Calculated properties

[PBE] BaAg₂TiSe₄ (#23), (010) surface plane, 7.5 Å thin film (remark: doubtful: it includes the strain energy of another functional's geometry): surface formation energy = 0.1 J/m²
[PBE] altaite (PbTe), (110) surface plane, 13.6 Å thin film (remark: doubtful: it includes the strain energy of another functional's geometry): surface formation energy = 0.2 J/m²
[HSE06+D3(BJ)] In₃PSb₂ (#44), (010) surface plane, 13.4 Å thin film: computed lowest direct bandgap = 1.045 eV
[LDA] HfMoCo₂Si₂ (#31): heat of formation = -0.8 eV atom⁻¹
[PBE+D3(BJ)] Fe₂SSe (#99), ultrathin sheet, 5L (remark: doubtful): cleavage energy = 0.5 J/m²
[PBEsol] PdAu4 (C2/m), (001) surface, 18.0 Å film: surface formation energy = 1.3 J/m²
[rev-vdW-DF2] Mo₂Pt₂SSe₄Te₃ (#6) (remark: doubtful: the cell and its end members may not have kept one structure): mixing energy relative to Mo₄SSe₄Te₃ and Pt₄SSe₄Te₃ in the Pm structure = 83.36 meV per atom
[HSE03] GaAlNP (#156): computed Eg = 0.0 eV
[PET-OMat-S (machine-learned potential)] Cd₄HgTe₅ (#44) (remark: without LO-TO splitting): ω_max(Γ) = 143 cm-1
[PBEsol] ZrPtGe₂ (#31): electronic density of states near the Fermi level (within about 0.4 eV) = 0.373 states/eV per atom
[PBE] Mg₃La₃TlGa₂ (#143), neutral La-on-Mg antisite defect (La_Mg), supercell of 27 atoms (remark: doubtful: the moment doesn't fit the electron count, so bands are partly filled on this k-mesh): total magnetic moment per cell = 0.677 μ_B, largest single-site spin moment (m_max) = 0.055 μ_B
[MS2] Ta₂Si (#72), substitutional Nb on the Ta site (Nb_Ta), doped with 25% niobium and biaxially strained by -1% in the (100) plane: electronic density of states near the Fermi level (within about 0.4 eV) = 0.587 states/eV per atom
[PW91] rock-salt InSe (#225), (110) surface plane, 4.2 Å thin film: E_vac − EF = 4.9 eV [observed: InSe (R3m): work function 4.5 eV ((001) face, XPS secondary-electron cutoff)]
[PBEsol] PtNiGeSi (#11), (010) surface plane, 5.4 Å thin film: E_vac − EF = 4.8 eV
[SevenNet-l3i5 (machine-learned potential)] CrNi3 (P-6m2): elastic modulus C44 = 57.41 GPa, polycrystalline Poisson's ratio ν (Hill average) = 0.369, aggregate compressional wave velocity VP = 6.373 km s⁻¹, transverse sound velocity vt of the polycrystalline aggregate = 2.906 km s⁻¹, Debye temperature ΘD from the average sound velocity = 438.2 K
[r²SCAN+D3(BJ)-ATM] BiIr₂NbS₈ (#31), ultrathin sheet, 2L (remark: doubtful): conduction band minimum below the vacuum level = 5.7 eV
[PET-OMat-S (machine-learned potential)] Hg₂ZnTe₃ (#44), (010) surface plane, 20.6 Å thin film: surface formation energy = 0.1 J/m²
[r²SCAN] PdNiGeSi (#4), (001) surface plane, 16.7 Å thin film: electronic density of states near the Fermi level (within about 0.2 eV) = 0.385 states/eV per atom
[HSE06] YCd₄SbS₂O₂ (#123): computed Eg = 0.0 eV
[PBEsol] α-MoSi₂: heat of formation = -0.6 eV atom⁻¹ [observed: formation enthalpy -132 kJ/mol (298 K, Knudsen effusion)]
[r²SCAN] Al4BP5 (Cm) (remark: doubtful): electron band mass = 0.41 mₑ
[PBEsol] D024 HfPt3 (P63/mmc), Y substituting for Hf (site 1 of 2), 1 in 8: electronic density of states near the Fermi level (within about 0.4 eV) = 0.346 states/eV per atom
[PBEsol] Nb₂CN (#187), substitutional Sb on the Nb site (Sb_Nb), 12.5% Sb doping (remark: doubtful): electronic density of states near the Fermi level (within about 0.4 eV) = 0.473 states/eV per atom
[PBE] Sr₄As₂O (#139), (100) surface plane, 9.7 Å thin film: conduction band minimum below the vacuum level = 2.1 eV